First-principles data

1. Nb6MnAl (space group Pm-3), neutral Al-on-Nb antisite, 32-atom cell: r2SCAN average DOS within approximately ±0.4 eV of the Fermi level 0.780 states/eV per atom, spin polarisation near the Fermi level 1.76 %, total spin magnetic moment of the cell 3.869 μ_B
2. anatase (O2Ti): PBEsol average volume per atom 11 Å3/atom; vs observed: volume = 11.36 Å³/atom (diffraction)
3. IrSiTe (space group P21/c), (100) surface, 11.5 Å thick layer: revTPSS CBM depth below vacuum 4.7 eV
4. LaScRhSi2 (space group I-4m2), (100) surface, 4.2 Å film: r2SCAN γ_surf 1.3 J/m2
5. AgClI2Na2 (space group Immm): r2SCAN elastic-constant Debye temperature T_D 168.7 K
6. Rh2O3(II)-type Al2O3, vanadium-on-aluminum substitution, 12.5% V doping: WC total spin magnetic moment of the cell 2 μ_B, highest spin magnetic moment among all atomic sites 1.746 μ_B
7. YSc4N5 (space group I4/m), (100) surface, 14.4 Å film: rev-vdW-DF2 ionization potential (IP) 3.8 eV
8. wurtzite-derived orthorhombic N2SnZn (space group Pna21), (010) surface, 10.1 Å thick layer: r2SCAN mean NN distance 2.005 Å, slab thickness d between the centres of the outermost atoms 8.546 Å, separation of the closest pair of atoms 1.903 Å